First-principles data

Formula; Space group; Case; experiment; Theory; Volume [Å³ per atom]
trigonal Co7Ni2Cu; P3m1; P = 8 GPa; -; PBEsol; 10.1
orthorhombic lanthanum aluminate; Imma; -; LaAlO3 (Pm-3m): volume = 11.08 Å³/atom (diffraction); PBEsol; 10.8
Na4CdAs2; R-3m; +1.2% biaxial strain in the (0001) plane; -; optB88-vdW; 28.9
cubic CoCuSb; F-43m; -; -; PBEsol; 16.4
cubic Nb6AlGa; Pm-3; -; -; PET-MAD-S 1.6 (machine-learned potential); 17.4
rhombohedral Hf6PtSn; R-3; -; -; PBEsol; 19.8
HgMn6S7; I-4m2; -; -; r2SCAN; 22.9
monoclinic Pb3SnS4; C2/m; 46% unlike-species pairs, C2/m ordering; -; PET-MAD-S 1.6 (machine-learned potential); 26.3
orthorhombic tribromofluoromethane; Pnma; P = 4.5 GPa; -; r²SCAN+D3(BJ); 20.8
Ne; P63/mmc; at 1.5 GPa; -; rVV10; 14.8
Nb2Mn3Al; Cmmm; -; -; r2SCAN; 15.2
CuBSSe; Cc; -; -; HSE06; 15.5
triclinic C10H8N2O2Se; P-1; -; -; rVV10; 10.3
Ta3VO8; I-42m; -; -; r2SCAN; 10.4
tetragonal Pb2Sn2Se3Te; P4mm; -; -; r2SCAN; 30.3
orthorhombic Ta3W3Mo2; Immm; uniaxially strained by -1.2% along [001]; -; PET-OMat-S (machine-learned potential); 16.7